| crystal | space group | case | experiment | functional | remark | result |
|---|---|---|---|---|---|---|
| ordered PbSi1.5Ge2.5 | I-4m2, tetragonal | - | - | PET-MAD-S 1.6 (machine-learned potential) | - | Hill-averaged shear modulus GH 31.55 GPa; aggregate Young's modulus Y (VRH) 80.79 GPa; single-crystal elastic constant C11 107.7 GPa; single-crystal elastic constant C12 33.53 GPa; single-crystal elastic constant C13 44.68 GPa; single-crystal elastic constant C33 90.52 GPa |
| Zn3S2Te | P3m1 | +1% biaxial strain in the (0001) plane | - | PET-OMAD-S (machine-learned potential) | - | total energy per atom referenced to zero strain 1.730 meV atom⁻¹; avg. in-plane stress (+ = tension) 1.240 GPa |
| AgZnH2 | P4/mmm, tetragonal | - | - | PET-OMAD-S (machine-learned potential) | - | single-crystal elastic constant C11 135.9 GPa; single-crystal elastic constant C12 50.67 GPa; single-crystal elastic constant C13 28.16 GPa; single-crystal elastic constant C33 50.23 GPa; single-crystal elastic constant C44 -14.00 GPa |
| HfZr3O8 | P-4m2 | - | - | SevenNet-l3i5+D3(BJ) (machine-learned potential) | - | E_f -3.43 eV/atom |
| HgZnS2 | P2 | +2.4% uniaxial strain along [001] | - | PET-OMAD-S (machine-learned potential) | - | mean atomic volume 19.8 Å^3/atom |
| YCuOS | Pmm2, orthorhombic | +2.4% isotropic strain within the (001) plane | - | DFT (PBEsol) | doubtful | lattice strain Δd/d0 of the (001) planes -2.528 % |
| CuPt-ordered GaP0.5As0.5 | - | - | - | PET-MAD-S 1.6 (machine-learned potential) | - | mean atomic volume 21.6 Å^3/atom |
| SnGe4STe4 | R3m, rhombohedral | -0.75% isotropic strain within the (11-20) plane | - | DFT (PBE) | doubtful | direction-averaged hole mass mh (harmonic mean) 0.101 m_0 |
| Th2BiN2 | I4/mmm | at 4 GPa | - | DFT (r2SCAN) | - | mean density of states in a window of roughly ±0.2 eV centred on EF 0.171 states/eV per atom |
| ordered Ta0.5Nb0.5N | P-6m2, hexagonal | - | - | PET-OMat-S (machine-learned potential) | - | lowest ω_opt(Γ) (< 0 if imaginary) 86.87 cm⁻¹ |
| alpha-molybdenum diboride | - | -1% isotropic strain within the (0001) plane | - | DFT (r2SCAN) | - | mean density of states in a window of roughly ±0.2 eV centred on EF 0.475 states/eV per atom; ⟨vF⟩ 6.724 10⁵ m/s; total energy per atom referenced to zero strain 2.883 meV atom⁻¹; avg. in-plane stress (+ = tension) -5.306 GPa |
| Si2GeSn | Pmm2 | - | - | DFT (PBE) | - | lowest ω_opt(Γ) (< 0 if imaginary) 80.43 cm⁻¹ |
| ordered In0.5Ga0.5S | P-6m2, hexagonal | - | - | HSE06@PBE | - | theoretical direct gap Eg,dir 1.811 eV |
| ordered Sn0.125Si0.875 | P3m1, trigonal | +2.4% strain applied along the [0001] axis | - | DFT (r2SCAN) | - | mean density of states in a window of roughly ±0.2 eV centred on EF 0.079 states/eV per atom; total energy per atom referenced to zero strain 7.457 meV atom⁻¹; uniaxial stress (+ tensile, − compressive) 4.487 GPa |
| Fe3Co2Ni7 | P-4m2, tetragonal | +1.2% isotropic strain within the (001) plane | - | DFT (PBEsol) | - | unit-cell parameter a 3.543 Å; c-axis lattice parameter 10.21 Å; density ρ 9.021 g/cc; average nearest-neighbor distance 2.448 Å; shortest Co–neighbor distance in the first coordination shell 2.443 Å; maximum distance from Co to its first-shell neighbors 2.505 Å |
| GaAlNAs | P3m1, trigonal | biaxially strained by -2.4% in the (0001) plane, cell otherwise fixed | - | DFT (PBEsol) | - | mean density of states in a window of roughly ±0.2 eV centred on EF 0.152 states/eV per atom; total energy per atom referenced to zero strain 14.31 meV atom⁻¹; avg. in-plane stress (+ = tension) -5.761 GPa |
| Hf3NbC2N2 | Cm | -4.5% uniaxial strain along [001], other dimensions held | - | DFT (PBE) | doubtful | total energy per atom referenced to zero strain 40.72 meV atom⁻¹ |
| wurtzite magnesium telluride | - | +1.6% strain applied along the [0001] axis | - | DFT (PBE) | - | lowest ω_opt(Γ) (< 0 if imaginary) 40.08 cm⁻¹; mean clamped-ion dielectric constant 5.542; isotropically averaged refractive index n(λ → ∞) 2.354; optical anisotropy Δn (ne − no) 0.028 |
| SnPbSi6 | R3m, rhombohedral | -1.5% isotropic strain within the (0001) plane | - | optB88-vdW | - | total energy per atom referenced to zero strain 5.395 meV atom⁻¹; avg. in-plane stress (+ = tension) -2.449 GPa |
| GaN (gallium(III) nitride) | - | - | volume 11.52 Å³/atom (diffraction) | DFT (PBE) | - | mean atomic volume 11.9 Å^3/atom |
| Mg4Zn3O7 | R3m | at 4 GPa | - | DFT (PBE) | - | electron effective mass m* 0.32 m_0 |
| Ga3Al2P3As2 | R3m, rhombohedral | sheared by +1.5% between the [0001] and [1-100] axes | - | DFT (PBEsol) | - | electron effective mass m* 0.35 m_0 |
| ScCu3In2O6 | C2/m, monoclinic | - | - | DFT (PBEsol) | doubtful | direction-averaged hole mass mh (harmonic mean) 2.752 m_0 |
| NbMo | Cmmm, orthorhombic | -1.5% isotropic strain within the (100) plane | - | DFT (PBEsol) | - | theoretical bandgap 0.00 eV |
| HgZn2SeTe2 | P3m1 | - | - | DFT (PBEsol) | - | E_f -0.34 eV/atom |
| InTe | C2/m | - | InTe (I4/mcm): bulk modulus 28.7 GPa (high-pressure diffraction) | PBE+D3(BJ) | - | bulk modulus 31 GPa |
| Cs2Se (caesium selenide) | P63/mmc, hexagonal | - | - | DFT (LDA) | doubtful | direction-averaged hole mass mh (harmonic mean) 0.746 m_0 |
| MgCdZn2O4 | P3m1, trigonal | - | - | mBJ | - | theoretical bandgap 1.84 eV |
| CoNi2Ge6 | I4/mmm, tetragonal | - | - | DFT (PBE) | - | unit-cell parameter a 4.050 Å; c-axis lattice parameter 17.16 Å; density ρ 7.225 g/cc; average nearest-neighbor distance 2.468 Å; shortest Ni–neighbor distance in the first coordination shell 2.476 Å; maximum distance from Ni to its first-shell neighbors 2.500 Å |
| NaSbTe2 | P3m1, trigonal | - | - | PBE+D3(BJ) | - | electron effective mass m* 0.22 m_0 |
| BeZnS2 | P3m1, trigonal | - | - | MACE-MPA-0 (machine-learned potential) | - | E_f -0.88 eV/atom |
| Ga4TeSe3 | P-3m1 | - | - | r2SCAN+D3(BJ) | - | unit-cell parameter a 3.836 Å; c-axis lattice parameter 32.60 Å; density ρ 5.144 g/cc; average nearest-neighbor distance 2.470 Å; shortest Ga–neighbor distance in the first coordination shell 2.421 Å; maximum distance from Ga to its first-shell neighbors 2.601 Å |